r2SCAN+rVV10 predicts that CsDyMg2S4 [R-3m] has a volume of 23.5 Å³ per atom.
PBE predicts that Cs2Ag2TiTe4 [P42/mcm] (no spin) has a mass density of 5.15 g/cc and a cohesive energy E_c of 3.13 eV atom⁻¹.
Experiment gives Cs2PbSnI6 (alloy, Pnma) a band gap of 1.35 eV (film, optical absorption onset). G₀W₀@HSE06 gives Cs2PbSnI6 [Fm-3m] (start: HSE06) a smallest direct quasiparticle gap from G0W0 on top of HSE06 of 1.68 eV and a minimum direct gap minus fundamental gap (G0W0 on HSE06) of 0.00 eV.
BEEF-vdW against the same mixture predicts that ScZnGa [P63mc] (compare: mixture) has a BEEF-vdW energy relative to the mixture of competing phases of -38 meV/atom.
r2SCAN gives double perovskite Sr2CaWO6 [P21/c] a ΔH_f of -3.06 eV atom⁻¹.
r2SCAN+U+rVV10 gives tungsten tetrachloride [P-1] a maximum local magnetic moment of 1.20 Bohr magnetons, a J_s of 0.00 T and an energy of the lowest non-ferromagnetic order relative to the ferromagnetic state of -7 meV per magnetic atom.
r2SCAN gives Ta5Zn18 [P4/mmm] a net magnetic moment μ of 0.00 Bohr magnetons per atom.
r2SCAN+U gives Na5Ti3O8 [F222] a calculated bandgap energy of 0.18 eV.